Within r2SCAN meta-GGA, IrReV2 (#225) is found to have a V/N of 14 Å3/atom. Within GGA-PBE, Zn6Gd2Ge3 (#189) is found to have a V/N of 19 Å3/atom. When it is measured, the volume is 18.29 Å³/atom (diffraction).